Crystal, Symmetry, System, Method, Remark, Result, experiment
rhombohedral NiAg, "R-3m, #166", +1% (11-20) biaxial strain, r2SCAN, doubtful: it includes the strain energy of another functional's geometry, strain-induced change in total energy 6.605 meV atom⁻¹, -
orthorhombic Pb2TiSnO6, "Pmm2, #25", -, PBE, -, E_f -1.85 eV/atom, -
AuAlSSe, Cc, -, PET-MAD-S 1.6+D3(BJ) (machine-learned potential), -, bulk modulus K 34 GPa, -
AgLi3H8N4, I-4, -, revPBE, -, conduction-band effective mass 0.53 mₑ, -
tetragonal LiBeP, "P4/nmm, #129", -, PBE, -, calculated E_gap 1.16 eV, -
rhombohedral ordered Hf0.25Ti0.75N, "R-3m, #166", uniaxial [0001] strain of -1%, GFN1-xTB (tight binding), -, mean atomic volume 9.4 Å³/atom, -
half-Heusler MnPtSn, F-43m, +1% biaxial strain in the (111) plane, PBE, -, density of states within about 0.2 eV of the Fermi energy 0.612 states/eV per atom; average Fermi velocity 5.148 10⁵ m/s; near-E_F spin polarization -20.79 %; largest atomic spin magnetic moment 3.661 μB, "unstrained MnPtSn (cubic half-Heusler, F-43m): ordered moment = 3.52 μB (for Mn, 2 K, powder neutron diffraction)"
monoclinic ordered Zr0.5Ti0.5Cu, "Cm, #8", "uniaxial strain ∥ [001]: +1%, transverse dimensions constant", LDA, -, density of states within about 0.4 eV of the Fermi energy 1.100 states/eV per atom; largest atomic spin magnetic moment 0.001 μB, -
orthorhombic ordered Sn0.5Ge0.5S, "Pmc21, #26", -, rVV10, without LO-TO splitting, ω_max(Γ) 295 cm^-1, -
trigonal RuNiCo, "P3m1, #156", -, PBEsol, doubtful, mean atomic volume 11.6 Å³/atom, -
tetragonal ordered Sn0.2Si0.3Ge0.5, "I-4m2, #119", +2.4% (001) biaxial strain, rSCAN, doubtful, strain-induced change in total energy 10.70 meV atom⁻¹, -
W2AuAl5, P4/mmm, at 15 GPa, PBE, -, mean atomic volume 14.4 Å³/atom, -
tetragonal BaSrHf2O6, "P4/mmm, #123", at the lattice parameters of BaSrTi2O6, RPBE, doubtful, m_h* (harmonic average over directions) 1.155 mₑ, -
orthorhombic Mn6Pt5Cu, "Pmmm, #47", -1.6% (010) biaxial strain, PBE, doubtful, out-of-plane strain normal to (010) 2.410 %, -
ZrSnSe4, -, "freestanding sheet, +1% in-plane uniaxial strain perpendicular to the shortest lattice vector", PBEsol, -, density of states within about 0.2 eV of the Fermi energy 0.197 states/eV per atom; strain-induced change in total energy 0.583 meV atom⁻¹; uniaxial membrane stress (negative in compression) 0.508 N/m, -
triclinic Li2CoTiO4, "P1, #1", Cm configuration, PBE, -, theoretical density 4.246 g cm⁻³; average nearest-neighbor distance 1.987 Å, -
orthorhombic Hf3Ti2NbN6, "Amm2, #38", "uniaxial strain ∥ [100]: +4.5%, transverse dimensions constant", PBEsol, -, "density of states within about 0.4 eV of the Fermi energy 0.398 states/eV per atom; strain-induced change in total energy 36.19 meV atom⁻¹; σ (uniaxial, tension positive) 22.67 GPa", -
orthorhombic ordered Hf0.25Ti0.75O2, "Cmmm, #65", +1.5% (010) biaxial strain, PBEsol, -, mean atomic volume 11.1 Å³/atom, -
InB5N5P, P3m1, -, LDA, doubtful: it includes the strain energy of another functional's geometry, E_f -0.35 eV/atom, -
B2 ScAl, "Pm-3m, #221", +1.5% (111) biaxial strain, PET-OMAD-S (machine-learned potential), -, lowest zone-center optical phonon frequency (negative if imaginary) 273.9 cm^-1, -
GaTe, P63mc, -, LDA, -, calculated E_gap 0.00 eV, "GaTe (layered, C2/m): band gap = 1.8 eV (0 K)"
Na2H2OS, Pm, +1.6% uniaxial strain along [001], HSE06, -, calculated E_gap 4.28 eV, -
rhombohedral ordered Ga0.5Al1.5S3, "R3, #146", -, GW (G₀W₀@PBE), -, calculated E_g (direct) 3.137 eV, -
hexagonal PtMoS4, "P-6m2, #187", -, LDA, doubtful: it includes the strain energy of another functional's geometry, E_f -0.47 eV/atom, -
orthorhombic ordered Sn0.5Ge0.5O2, "Pnc2, #30", +3% (001) biaxial strain, rev-vdW-DF2, -, m_h* (harmonic average over directions) 1.784 mₑ, -
monoclinic GeO2, "C2/c, #15", -, SevenNet-l3i5+D3(BJ) (machine-learned potential), -, E_f -1.61 eV/atom, "GeO2 (P3121): formation enthalpy = -550 kJ/mol (298 K, thermochemical tables)"
stishovite (SiO2), -, -, r2SCAN+D3(BJ), -, conduction-band effective mass 0.45 mₑ, "SiO2 (amorphous): electron mass = 0.5 m_e (film, tunnelling effective mass, thermally grown thin oxide, Fowler-Nordheim tunnelling)"
orthorhombic Ta2O5, "Pmm2, #25", +1.5% shear deformation between [100] and [001], PBEsol, -, calculated E_g (direct) 2.613 eV, "unstrained Ta2O5 (Amm2): band gap = 4.0 eV (powder, diffuse reflectance)"
orthorhombic K2Se3, "Cmc21, #36", -2% (010) biaxial strain, PBE, -, conduction-band effective mass 0.54 mₑ, -
tetragonal MoCu, "P4/nmm, #129", at the lattice parameters of TiCu, PBEsol, without LO-TO splitting, ω_max(Γ) 257 cm^-1, -
HfSTe, -, "sheet, +1% biaxial strain in its plane", r2SCAN, -, average in-plane stress (tensile positive) 0.808 N/m, -
monoclinic La2Si2O7, "P21/m, #11", +1.5% (001) biaxial strain, r2SCAN+D3(BJ)-ATM, without LO-TO splitting, ω_max(Γ) 1017 cm^-1, -